{"formula": "cubic KRbNaInF6", "sg": "F-43m, #216", "xc": "LDA+SOC", "mean atomic volume [Å3/atom]": 14.9}
{"formula": "tetragonal copper gallium diselenide", "sg": "I-42m, #121", "xc": "DFT (r2SCAN)", "frequency of the highest optical mode at Γ in the computed cell [1/cm]": 318.6}
{"formula": "trigonal Lu3AsS2", "sg": "P-3m1, #164", "xc": "DFT-PBEsol", "formation energy from the elements [eV atom⁻¹]": -1.81}
{"formula": "CaAl2Sb2", "sg": "R-3m", "xc": "PET-OMAD-S (machine-learned potential)", "bulk modulus B [GPa]": 48}
{"formula": "rhombohedral ordered GeS0.6Se0.4", "sg": "R-3m, #166", "xc": "PET-MAD-S 1.6 (machine-learned potential)", "mean atomic volume [Å3/atom]": 20.9}
{"formula": "cubic AuCu4Sb", "sg": "F-43m, #216", "xc": "hybrid DFT (HSE06)", "remark": "without LO-TO splitting", "maximum zone-center phonon frequency (no LO-TO splitting) [1/cm]": 287}
{"formula": "Ga2STe2", "sg": "Imm2", "case": "at 6 GPa", "xc": "DFT (r2SCAN)", "calculated energy gap [eV]": 1.22}
{"formula": "cubic sodium antimonide", "sg": "Fm-3m, #225", "xc": "DFT-PBEsol", "mean atomic volume [Å3/atom]": 25.9, "experiment": "Na3Sb (P63/mmc): volume 29.48 Å³/atom (diffraction)"}
{"formula": "orthorhombic HfTiNiSi3", "sg": "Amm2, #38", "xc": "DFT (LDA)", "formation energy from the elements [eV atom⁻¹]": -0.58}
{"formula": "orthorhombic CuSiSO2", "sg": "Pmc21, #26", "xc": "PBEsol+DMFT", "largest paramagnetic-state d-shell local moment at long times [Bohr magnetons]": 0.055, "maximum short-time (τ = 0) d-shell moment [Bohr magnetons]": 0.402, "quasi-particle mass in units of the bare band mass": 1.027}
{"formula": "rhombohedral ordered Mg0.5Cd0.5O", "sg": "R3m, #160", "xc": "DFT-PBEsol", "electron effective mass m* [m_0]": 0.18}
{"formula": "monoclinic Fr2PI3Br2", "sg": "Cm, #8", "xc": "DFT (r2SCAN)", "mean atomic volume [Å3/atom]": 47.3}
{"formula": "cubic CdSn", "sg": "Pm-3m, #221", "xc": "HSE03", "remark": "doubtful", "average Fermi velocity [10⁵ m/s]": 13.58}
{"formula": "triclinic Ba2LaRuO6", "sg": "P-1, #2", "case": "at p = 16 GPa", "xc": "PET-OMat-S (machine-learned potential)", "remark": "not the ground state; doubtful: the cells may differ in a second way, such as a distortion that only some of them made, so their differences needn't come from the stated change", "wavenumber of the lowest-lying optical phonon at the Brillouin zone centre (negative if imaginary) [1/cm]": 78.25}
{"formula": "tetragonal SrCoRuGe2", "sg": "I-4m2, #119", "xc": "DFT-PBEsol", "ab-plane ρ × λ [10⁻¹⁶ Ω m²]": 22.69, "product of resistivity and electron mean free path along the c direction [10⁻¹⁶ Ω m²]": 12.07, "VRH Poisson's ratio": 0.238, "longitudinal acoustic velocity (polycrystalline average) [km/s]": 4.808, "transverse sound velocity v_t of the polycrystalline aggregate [km/s]": 2.820, "θ_D from elastic constants [K]": 356.1}
{"formula": "trigonal Y6O", "sg": "P-31m, #162", "case": "lattice parameters set to Sc6O values", "xc": "DFT-PBEsol", "density of electronic states g(E) within roughly 0.2 eV on either side of the Fermi level [states/eV per atom]": 1.038}